ZrSn2Se6 in #162 was studied in DFT (LDA) (remark: doubtful: the gap is so narrow that the bands may be crossed or inverted), where its computed minimum direct band gap equals 0.219 eV. Within hybrid DFT (HSE06), a (1 0 0) slab of ordered AgIn0.5Ga0.5Te2 in #121 (6.3 Å film) is found to have a computed minimum direct band gap of 1.686 eV. When AgIn0.5Ga0.5Te2 (alloy, I-42d) is measured, the band gap is 1.12 eV (film, 295 K, optical absorption edge). A (11-20) slab of YTlSSe in #186 (6.0 Å film) was studied in TM, where its computed minimum direct band gap equals 1.832 eV. Within HSE03, the (010) surface of HgZn2Se3 in Cc (12.3 Å film) is found to have a computed minimum direct band gap of 1.776 eV.